DFT results

At the r2SCAN+rVV10 level, Hg2ZrTe2 in R3m shows a spectral width of the hyperbolic region of 0.00 eV, a C* (CIE L*C*h) of 5, a lightness L* of 70, a CIELAB a* of 3, a b* of -4 and a minimum principal-axis plasma energy ħω_p,min of 1.07 eV.
According to r²SCAN, C15 LuCo<sub>2</sub> has a computed VBM–CBM gap of 0.0 eV. In experiments on it, the band gap is 0 eV (a metal, no gap).
At the HSE06+D3 level, AuAlSnTe<sub>4</sub> in P2/m, no. 10 shows a computed VBM–CBM gap of 0.0 eV.
At the r²SCAN level, SnGeTe2 in R3m shows a bulk modulus B<sub>0</sub> of 18 GPa.
According to r²SCAN, Ca<sub>3</sub>Cr<sub>2</sub>Si<sub>3</sub>O<sub>12</sub> garnet has a cell volume per atom of 11 Å^3/atom. As measured, it has a volume of 10.79 Å³/atom (diffraction).
According to r2SCAN+rVV10, Ag<sub>4</sub>CuI<sub>5</sub> in I-4, no. 82 has a cell volume per atom of 33 Å^3/atom.
At the GGA-PBEsol level, Pd<sub>2</sub>BeB in Amm2, no. 38 shows a shear modulus G of 79 GPa and an elastic modulus of 213 GPa.
According to r2SCAN+rVV10, ScHf<sub>3</sub>S<sub>6</sub> in C2/m, no. 12 has a computed VBM–CBM gap of 0.0 eV.
At the r2SCAN+U level, Ba<sub>4</sub>Ni<sub>3</sub>O<sub>9</sub> in P321, no. 150 shows a crystallographic density D<sub>x</sub> of 6.35 g cm⁻³ and an energy relative to competing phases of -6 meV/atom.
At the r²SCAN level, the (11-20) HfSnO<sub>3</sub> surface in R3m, no. 160 shows a surface energy of 1.0 J/m².
At the r²SCAN level, HgCd2ZnSb4 in P21 (temperature: 300) shows a lattice thermal conductivity along the c axis at 300 K (BTE, r2SCAN) of 0.48 W m⁻¹ K⁻¹.
At the r²SCAN level, Cu<sub>2</sub>GaAlSe<sub>4</sub> in I-4, no. 82 (temperature: 300) shows a lattice thermal conductivity along the c axis at 300 K (BTE, r2SCAN) of 7.06 W m⁻¹ K⁻¹.
According to r2SCAN+rVV10, Ag<sub>2</sub>HgZn<sub>2</sub> in I4/mmm, no. 139 has an a-axis plasma energy ħω_p of 8.16 eV, a plasma energy along the b direction of 8.16 eV, an intraband plasma frequency for c-axis polarisation of 7.35 eV and a largest plasma energy ħω_p along any direction of 8.16 eV.
According to r²SCAN, ScSnS<sub>3</sub> in P3<sub>1</sub>12, no. 151 has a net magnetization of 0.0 μ_B/atom.
At the GGA-PBEsol level, BaInO in Pmma, no. 51 shows a net magnetization of 0.0 μ_B/atom.
According to r²SCAN, AgHgGaTe<sub>3</sub> in Cm, no. 8 has a net magnetization of 0.0 μ_B/atom.
According to r²SCAN, cubic Y2O3 in Ia-3 has a r2SCAN full-QHA average linear CTE at 300 K of 6.7 ppm/°C and a proportion of the positive part of the thermal expansion coefficient α at 300 K cancelled by phonons with Grüneisen parameter γ < 0, from the r2SCAN functional of 2 %. When Y2O3 (Ia-3) is measured, the linear thermal expansion coefficient is 7.2 10⁻⁶/K (293 to 1273 K).
At the r²SCAN level, Ti<sub>3</sub>WC<sub>4</sub> in P6<sub>3</sub>/mmc, no. 194 shows a cell volume per atom of 10 Å^3/atom.
According to r²SCAN, Tl<sub>2</sub>AgBrCl<sub>2</sub> in I4/mmm, no. 139 has a ΔE<sub>f</sub> of -0.9 eV atom⁻¹.
At the HSE level, Cu3WO6 in Pa-3 shows a largest local moment of 0.74 Bohr magnetons, a magnetization of 0.00 T and a lowest energy among non-FM spin configurations, referenced to FM of -5 meV per magnetic atom.
At the GGA-PBEsol level, the (001) Zr<sub>4</sub>N<sub>5</sub> surface in C2/m, no. 12 shows a surface energy of 1.4 J/m².
According to r²SCAN, the (100) surface of Bi2Ir2O7 in Fd-3m has a surface energy of 1.3 J/m².
According to optB86b-vdW, 2H-TaSe2 in P63/mmc has a net magnetization of 0.0 μ_B/atom.
At the HSE level, Bi2GeO5 in Cmc21 shows a computed minimum direct band gap of 3.86 eV. In the lab, Bi2GeO5 (orthorhombic, Cmc21) shows an optical gap of 3.35 eV (powder, nanostructure, from absorption edge near 370 nm, nanosheet microflowers, UV-vis diffuse reflectance).